DFT results

r2SCAN predicts that monoclinic W₆Ge in C2/m, #12 (spin polarization neglected) has a calculated E_gap of 0.00 eV.
r2SCAN predicts that Sr2LaAlO5 in Fmmm has a calculated E_gap of 3.99 eV.
r²SCAN+U gives triclinic Cu₁₂Si₁₂O₃₇ in P1, #1 a calculated E_gap of 1.09 eV.
r2SCAN predicts that MgScTi3V3N8 in Cm has a calculated E_gap of 0.00 eV.
r²SCAN+U predicts that monoclinic Li₇Mn₂₀O₄₀ in Cm, #8 has a calculated E_gap of 0.66 eV.
r²SCAN+rVV10 predicts that tetragonal La₂MgSnTe₆ in P4/nmm, #129 has a calculated E_gap of 0.00 eV.
r²SCAN+U predicts that triclinic Li₈Mn₃Ge₄O₁₅ in P1, #1 has a calculated E_gap of 1.75 eV.
r²SCAN+rVV10 gives tetragonal BaGa₄C₅ in P4̄2m, #111 a calculated E_gap of 0.00 eV.
r²SCAN+rVV10 gives rhombohedral HfZrSn₂O₆ in R3, #146 a calculated E_gap of 2.42 eV.
HSE06 predicts that triclinic HI₂O₅F in P1, #1 has a calculated E_gap of 4.48 eV.
r2SCAN gives orthorhombic V₃Rh₅ in Pbam, #55 a calculated E_gap of 0.00 eV.
r2SCAN predicts that Na5BO4 in I222 has a calculated E_gap of 2.70 eV.
r2SCAN gives Ga2ReN3 in Pmc21 a calculated E_gap of 0.00 eV.
r²SCAN+U gives orthorhombic YNiNbO₅ in Pbam, #55 a calculated E_gap of 1.81 eV.
r2SCAN predicts that MnNi4Be2Ga in P4/mmm has a calculated E_gap of 0.00 eV.
r2SCAN gives hexagonal LiMgP in P6₃mc, #186 a calculated E_gap of 2.17 eV. When LiMgP (F-43m) is measured, the optical gap is 2.43 eV (taken as a direct gap, at an unstated temperature).